Calculated properties

Compound & Space group & Case & Theory & Remark & Result & observed \\
\hline
Sc2InAl2N5 & R3m & - & DFT-PBEsol & - & average volume per atom 10.3 A^3/atom & - \\
AlCu & R-3m, rhombohedral & (0001) plane strained biaxially by -3% & optB88-vdW & - & average volume per atom 13.4 A^3/atom & unstrained AlCu (C2/m): volume 14.03 Å³/atom (diffraction) \\
Cs2TiCl6 & Fm-3m & - & DFT-PBE & doubtful & harmonic average of the effective mass of holes over crystal directions 2.564 m_e & - \\
YAg$_2$ & I4/mmm, tetragonal & - & MACE-MPA-0 (machine-learned potential) & without LO-TO splitting & highest phonon wavenumber at q = 0 (without LO–TO splitting) 149 cm⁻¹ & - \\
Ti$_3$MoN$_2$ & Imm2, orthorhombic & (100) plane strained biaxially by -3% & DFT-PBEsol & doubtful: the average over energy may be far from the value at the Fermi level itself, and can even change the other way & density of electronic states g(E) within roughly 0.2 eV on either side of the Fermi level 0.648 states/eV per atom & - \\
2H-SiC & P6$_3$mc, hexagonal & - & rSCAN & - & electron band mass 0.35 m_e & SiC (alpha, wurtzite, P63mc): electron mass 0.6 m_e (300 K) \\
InN & Pa-3, cubic & - & DFT-PBEsol & without LO-TO splitting & highest phonon wavenumber at q = 0 (without LO–TO splitting) 548 cm⁻¹ & InN (F-43m): highest zone-centre phonon 457 cm⁻¹ (film, Raman scattering) \\
Hf3TiO8 & P-4m2 & at 16 GPa & GLLB-SC & - & theoretical minimum direct energy gap 4.346 eV & - \\
PbSnO$_3$ & P4mm, tetragonal & - & DFT-PBE & - & lattice parameter a 4.120 angstrom & - \\
Mg$_2$Zn$_3$O$_5$ & R-3m, rhombohedral & - & DFT (LDA) & - & theoretical minimum direct energy gap 2.261 eV & Zn0.6Mg0.4O (alloy, wurtzite, P63mc): optical gap 4.35 eV (film, 298 K, approximate, excitonic absorption edge, barrier layers, optical transmittance) \\
ZrSiC$_2$ & P6$_3$mc, hexagonal & - & DFT-r2SCAN & doubtful: it includes the strain energy of another functional's geometry & ΔE$_f$ -0.11 eV atom⁻¹ & - \\
CuTi & Pm-3m, cubic & lattice parameters set to CuZr values & WC & doubtful & density of electronic states g(E) within roughly 0.2 eV on either side of the Fermi level 0.868 states/eV per atom; spin polarization near E$_F$ 2.56 % & - \\
La$_3$Sc$_3$Tl$_2$C$_2$ & P-4m2, tetragonal & - & PET-MAD-S 1.6 (machine-learned potential) & - & average volume per atom 23.7 A^3/atom & - \\
Ni4GeSi3 & R3 & +1.2% biaxial strain in the (0001) plane & rVV10 & - & theoretical band gap 0.00 eV & - \\
Sn$_3$GePb$_3$ & Cm, monoclinic & - & DFT (LDA) & - & theoretical band gap 0.00 eV & - \\
Ba$_2$SnPbO$_6$ & P4/mmm, tetragonal & pressurized to 2.5 GPa & DFT-PBEsol & - & relative volume variation -1.863 % & - \\